Calculated properties

* Cd2SBr2 (I-4m2): HSE06+D3 volume per atom 29.1 Å3/atom
* VO(AsO4) (Pnma): r2SCAN volume per atom 13.0 Å3/atom; vs lab value: VO(AsO4) (P21/c): volume 11.92 Å³/atom (298 K, diffraction)
* SmCN2 (R-3m, rhombohedral): r2SCAN volume per atom 14.8 Å3/atom
* NaLiPo (P4/nmm): r2SCAN+rVV10 volume per atom 26.4 Å3/atom
* intermetallic NaErMg2 (Fm-3m, cubic): r2SCAN volume per atom 27.0 Å3/atom
* SbSeS (R3m, rhombohedral): PBEsol volume per atom 23.9 Å3/atom
* ZnCuLaAsP (P3m1, trigonal): r2SCAN volume per atom 20.2 Å3/atom
* ReBa3N4F (I4/mcm, tetragonal): r2SCAN volume per atom 18.2 Å3/atom
* RbKPdO2 (Imm2): r2SCAN volume per atom 17.1 Å3/atom
* strontium trisulfide (SrS3) (Pmmn, orthorhombic): r2SCAN volume per atom 25.6 Å3/atom
* La3LuSe6 (Pnnm): r2SCAN+rVV10 volume per atom 27.0 Å3/atom; vs lab value: volume 26.68 Å³/atom (193 K, diffraction)
* intermetallic SrIn (Pm-3m, cubic): r2SCAN volume per atom 33.4 Å3/atom
* Al4Sb2O9 (R-3, rhombohedral): r2SCAN volume per atom 12.6 Å3/atom
* Tl5Sn3 (Cmcm): r2SCAN volume per atom 32.5 Å3/atom
* NaGa2 (P6/mmm): r2SCAN volume per atom 20.3 Å3/atom
* Ba2GaTaO6 (Fm-3m): HSE06 volume per atom 13.0 Å3/atom